Simulation summary

With PET-MAD-S 1.6 (machine-learned potential), we obtain for Y2S3 (P-3m1) a volume of 23.6 Å³ per atom. When Y2S3 (P21/m) is measured, the volume is 23.57 Å³/atom (293 K, diffraction).
With MS2, we obtain for Mg2NiZn intermetallic (Fm-3m, #225) a volume of 15.1 Å³ per atom.